Computed values

Calculations on B2 PdBe (#221) with PBE yield a density of states within about 0.2 eV of the Fermi level of 0.419 states/eV per atom, a mean Fermi velocity of 6.009 10⁵ m/s, a shear modulus (Hill average) of 65.11 GPa, a Young's modulus (Hill average) of 173.9 GPa, an elastic constant C11 of 241.5 GPa and an elastic constant C12 of 142.9 GPa.
With LDA, we obtain for Li8TeO3 (Pm-3m) a mean electron mass of 0.54 m_e.
With PBEsol, we obtain for PtAu (P4/mmm) a highest zone-centre vibration of the computed cell of 176.8 cm⁻¹ and an energy of mixing from Pt and Au in the Fm-3m structure of 79.97 meV/atom.
With PET-OMat-S (machine-learned potential), we obtain for TiAl3-type NbGa$_{3}$ a volume of 16 Å³/atom. Measurements on it find a volume of 15.69 Å³/atom (diffraction).
Calculations on AlCu (#187) with PET-MAD-S 1.6 (machine-learned potential) yield an energy of formation of -0.1 eV/atom. Measurements on AlCu (η2, C2/m) find a formation enthalpy of -39.9 kJ/mol.
Calculations on rock-salt MgO (uniaxial strain ε = +1.6% along [001]) with rev-vdW-DF2 yield a hole mass (harmonic mean over directions) of 0.851 m_e, an energy relative to the unstrained cell of 1.735 meV/atom and a uniaxial stress, positive in tension of 3.588 GPa.
With GW (G₀W₀@PBE), we obtain for BeTe (F-43m) (-2% uniaxial strain along [111]) a calculated smallest direct gap of 4.399 eV. Experimentally, unstrained BeTe (F-43m) has a smallest direct gap of 4.1 eV (298 K).
With PBEsol, we obtain for InAl$_{2}$BN$_{4}$ (#111) (uniaxial strain ε = -2% along [001]) a lattice constant a of 4.402 Å, a lattice constant c of 4.185 Å, a density of 4.824 g/cm³, a mean distance to the nearest neighbour of 1.766 Å, a shortest distance from B to its first shell of neighbours of 1.645 Å and a longest distance from B to its first shell of neighbours of 1.645 Å.
With PBEsol, we obtain for w-AlN (biaxial ε$_{∥}$ = -2.25%, (0001) plane) a hole mass (harmonic mean over directions) of 0.856 m_e, an energy relative to the unstrained cell of 16.04 meV/atom and a mean in-plane stress, positive in tension of -11.19 GPa.
Calculations on B2 MgPd ((001) in-plane biaxial strain of +2%, no out-of-plane cell relaxation) with r2SCAN (remark: doubtful) yield a mean Fermi velocity of 6.602 10⁵ m/s and an energy relative to the unstrained cell of 7.208 meV/atom.
With PET-OMAD-S (machine-learned potential), we obtain for InBP$_{2}$ (#160) a bulk modulus of 88 GPa.
With PBEsol, we obtain for MoP (#187) an energy of formation of -0.8 eV/atom.
With PET-OMAD-S (machine-learned potential), we obtain for GaInBP$_{3}$ (#156) an elastic constant C44 of 24.08 GPa, a Poisson's ratio (Hill average) of 0.319, a Vickers hardness (empirical estimate) of 5.294 GPa, a longitudinal speed of sound in a polycrystal of 5.554 km/s, a transverse speed of sound in a polycrystal of 2.865 km/s and an elastic Debye temperature of 360.0 K.
With r2SCAN, we obtain for TiRu$_{2}$Ta (#123) a volume of 15 Å³/atom.
With EAM (force field), we obtain for AlTi (#194) a volume of 17 Å³/atom.
With PBEsol, we obtain for AuCd (#194) (in the unit cell of AuSn) a mean distance to the nearest neighbour of 2.816 Å and a mean distance from the Cd site to its 6 nearest neighbours of 2.861 Å.
With GLLB-SC, we obtain for NaCl-type RbI a calculated smallest direct gap of 7.348 eV. Measurements on RbI (Fm-3m) find a band gap of 6.1 eV (rocksalt).
With PET-OMAD-S (machine-learned potential), we obtain for anatase TiO$_{2}$ (#141) (at 4.5 GPa) a volume of 11 Å³/atom. Experimentally, TiO2 (I41/amd) at ambient pressure has a volume of 11.36 Å³/atom (diffraction).
Calculations on hexagonal diamond Si with PBEsol yield a volume of 20 Å³/atom. In experiments on Si (Fd-3m), the volume is 20.02 Å³/atom (diffraction).
Calculations on Na$_{2}$HgSe$_{2}$ (#139) with r2SCAN yield a density of 4.568 g/cm³, a mean distance to the nearest neighbour of 2.667 Å, a lattice constant a of 4.238 Å, a lattice constant c of 16.37 Å and a mean distance from the Se site to its first shell of neighbours of 2.438 Å.
With PBE0@PBE, we obtain for BAlP$_{2}$ (#156) a calculated smallest direct gap of 2.775 eV.
Calculations on zinc-blende ZnSe with PBEsol yield a bulk modulus of 66 GPa. In experiments on it, the bulk modulus is 62 GPa (zincblende, ultrasonic).
Calculations on CdMgS$_{2}$ (#156) with HSE06 yield a calculated smallest direct gap of 3.115 eV.
Calculations on Lu (P63/mmc) (+3% biaxial strain in the (0001) plane, other dimensions held) with PBEsol yield a calculated band gap of 0.0 eV. Experiment gives unstrained Lu (P63/mmc) a band gap of 0 eV (a metal, no gap).
With PET-OMAD-S (machine-learned potential), we obtain for HfZr2NbN4 (P-6m2) (remark: without LO-TO splitting) a top optical phonon of 638 cm-1.
Calculations on HfZrN$_{2}$ (#123) with r2SCAN yield a density of states within about 0.2 eV of the Fermi level of 0.307 states/eV per atom, a mean Fermi velocity of 10.21 10⁵ m/s, a shear modulus (Hill average) of 161.7 GPa, a Young's modulus (Hill average) of 405.1 GPa, an elastic constant C11 of 479.7 GPa and an elastic constant C12 of 215.5 GPa.
Calculations on zinc-blende BeS (F-43m) (+2.4% uniaxial strain along [111]) with HSE06 yield a calculated band gap of 4.1 eV. When unstrained BeS (F-43m) is measured, the band gap is 5.5 eV.
Calculations on TaSiAs (#129) with PBE yield a volume of 16 Å³/atom. Measurements on TaSiAs (P4/nmm) find a volume of 16.03 Å³/atom (diffraction).
Calculations on K$_{4}$ZnAs$_{2}$ (#166) ((0001) in-plane biaxial strain of +2%, no out-of-plane cell relaxation) with PET-MAD-S 1.6 (machine-learned potential) (remark: without LO-TO splitting) yield a top optical phonon of 331 cm-1.
Calculations on tetragonal BaFe$_{2}$As$_{2}$ with SevenNet-l3i5 (machine-learned potential) yield a volume of 20 Å³/atom. In experiments on it, the volume is 20.43 Å³/atom (293 K, diffraction).
Calculations on A15 V3Pt (Pm-3n) with PBE yield a density of states within about 0.2 eV of the Fermi level of 1.347 states/eV per atom.
With HSE06@PBE, we obtain for Zn$_{2}$SSe (#156) (biaxial ε$_{∥}$ = -0.8%, (0001) plane) a calculated smallest direct gap of 2.644 eV.